Computed values

formula & symmetry & system & lab value & method & remark & computed smallest direct gap [eV] \\
\hline
YSc2InN4 & P2/m & -0.5% [001] uniaxial strain & - & DFT-PBE & - & 0.814 \\
GeSi2O6 & C222 & - & - & DFT (LDA) & - & 4.439 \\
beta-Ga2Se3 & Cc & (100)-plane biaxial strain: -0.5% & unstrained Ga2Se3 (Cc): band gap = 2.28 eV (optical absorption edge) & HSE06@PBE & - & 1.809 \\
ordered W0.5Mo0.5O2 & P-6m2 & (0001)-plane biaxial strain: -1% & - & GW (G0W0@PBE) & - & 2.148 \\
ScSb3Te6 & - & 2D form & - & DFT-HSE06 & - & 1.508 \\
GaAl2P3 & Cc & (010)-plane biaxial strain: +3.6% & - & HSE06@PBE & - & 2.547 \\
Cd2ZnTe3 & P6_3mc & - & - & HSE06@PBE & - & 1.294 \\
SnGeSe4 & - & sheet & - & SCAN & - & 0.601 \\
Ca2OF2 & Cmmm & pressurized to 4.5 GPa & - & PBE+D3 & - & 3.419 \\
ordered ZnS0.8Te0.2 & I-4m2 & - & - & DFT-PBEsol & - & 1.148 \\
Li2TaNbO6 & R3 & pressurized to 2.5 GPa & - & HSE06@PBE & - & 6.033 \\
Cs2AgYCl6 & Fm-3m & +4.5% uniaxial strain along [001] & - & HSE06@PBE & - & 5.746 \\
TiSi3O8 & Fmm2 & - & - & DFT-PBEsol & - & 4.333 \\
Pb2HgSe3 & P-3m1 & - & - & PW91 & doubtful: the gap is so narrow that the bands may be crossed or inverted & 0.502 \\
SrGaGeH & P3m1 & - & - & DFT-PBEsol & - & 0.254 \\
ordered In0.5Al0.5P & P-4m2 & -0.5% [001] uniaxial strain & In0.5Al0.5P (alloy, F-43m): smallest direct gap = 2.61 eV (film, 6e+17 carriers per cm³, p-type cladding layer in laser structure, photoreflectance) & WC & - & 1.642 \\